First-principles data

According to LDA, the (11-20) surface of MnCoGe (P63/mmc) (4.0 Å film) has a work function φ of 4.47 eV.
According to GGA-PBEsol, a neutral missing Te atom (v_Te) (next to 3 Ge) in a sheet of GeSb2SeTe3 (28-atom cell) (remark: doubtful) has a work function φ of 3.97 eV.
At the r²SCAN level, the (101) face of L10 FeNi (P4/mmm) (8.2 Å film) shows a work function φ of 4.89 eV.
At the GGA-PBE level, the (100) surface of CaMn2Pb2 (I4/mmm) (4.5 Å film) (remark: not the ground state) shows a work function φ of 3.91 eV.
According to GGA-PBEsol, a slab model of the (110) surface of VIr (about 8 Å thick, with Al for the outermost Ir) has a work function φ of 4.47 eV.
At the r²SCAN+rVV10 level, the (010) surface of Ru2PtNi (C2/m) (4.0 Å film) shows a work function φ of 4.87 eV.
At the PBE+D3(BJ) level, a sheet of ReSSe (R3m) (2 layers) (remark: doubtful) shows a work function φ of 4.18 eV.
According to LDA, the (110) face of ZnNiNb3 (I4mm) (9.3 Å film) has a work function φ of 4.45 eV.
At the GGA-PBE level, a slab model of the (100) surface of MoWSi4 (about 8 Å thick ({001} on the underlying tetragonal axes), with Ge for the outermost Si) shows a work function φ of 4.42 eV.
According to GGA-PBE, the (100) face of NiCo2Si6 (I4/mmm) (3.8 Å film) has a work function φ of 4.72 eV.
At the HSE level, the (110) face of rock-salt indium nitride (11.5 Å film) shows a work function φ of 4.73 eV.
According to LDA, the (11-20) surface of CoAl (P-6m2) (5.4 Å film) has a work function φ of 4.17 eV.
At the LDA level, an ultrathin sheet of WTe2 (tungsten ditelluride) (Pmn2_1) (1 layer) shows a work function φ of 4.63 eV. As measured, WTe2 (Pmn21) has a work function of 4.9 eV ((001) face, laser ARPES).
According to GGA-PBEsol, the (10-10) face of WN (tungsten mononitride) (P6_3mc) (7.5 Å film) has a work function φ of 4.44 eV. Experimentally, WN (phase not stated) has a work function of 5 eV (capacitor top electrode material).
According to r²SCAN, the (001) face of Cu4Pt (Immm) (13.0 Å film) has a work function φ of 4.31 eV.
At the GGA-PBE level, the (100) surface of FeB-type TiSi (Pnma) (12.9 Å film) shows a work function φ of 2.63 eV.
According to GGA-PBEsol, the (001) surface of B20 MnSi (P213) (4.5 Å film) has a work function φ of 4.49 eV.
At the LDA level, the (001) surface of TaW2 (Fmmm) (20.2 Å film) shows a work function φ of 5.05 eV.
According to r²SCAN, the (0001) surface of MoSnSi (P3212) (7.0 Å film) has a work function φ of 4.29 eV.
At the GGA-PBE level, the (100) surface of W2CoB2 (Immm) (7.9 Å film) shows a work function φ of 4.71 eV.
According to GGA-PBE, the (110) surface of rock-salt TiN (Fm-3m) (10.4 Å film) has a work function φ of 3.09 eV. When TiN (Fm-3m) is measured, the work function is 3.74 eV (approximate value).
At the GGA-PBEsol level, the (111) face of Ag (silver) (9.6 Å film) shows a work function φ of 4.64 eV. As measured, it has a work function of 4.6 eV (single crystal, (111) face, UPS secondary electron cutoff).
At the PW91 level, the (11-20) surface of WC-type ZrS (P-6m2) (5.2 Å film) shows a work function φ of 3.33 eV.
According to r²SCAN, the (110) face of B2 PdMn (Pm-3m) (8.7 Å film) (remark: not the ground state) has a work function φ of 4.43 eV.
At the GGA-PBEsol level, the (010) face of Ni2Fe3 (Fmmm) (7.5 Å film) shows a work function φ of 4.82 eV.
At the LDA level, the (100) face of ZnCu2 (C2/m) (11.8 Å film) shows a work function φ of 4.56 eV.
At the GGA-PBEsol level, the (100) face of FeMn2Ge (Ama2) (8.2 Å film) shows a work function φ of 4.73 eV.
At the GGA-PBEsol level, the (100) face of CoIrSi2 (P2_1) (13.7 Å film) shows a work function φ of 4.86 eV.
According to GGA-PBEsol, the (11-20) face of 2H-NbLiS2 (P6_3/mmc) (5.0 Å film) has a work function φ of 4.35 eV.
According to GGA-PBEsol, the (11-20) face of GaInBP3 (P3m1) (5.6 Å film) (remark: doubtful) has a work function φ of 4.94 eV.
At the GGA-PBE level, the (110) face of rutile-type tungsten dioxide (10.5 Å film) shows a work function φ of 4.98 eV. As measured, WO2 (P21/c) has a work function of 4.95 eV.
At the GGA-PBEsol level, the (110) face of TiTaC2 (P4/mmm) (4.4 Å film) shows a work function φ of 3.66 eV.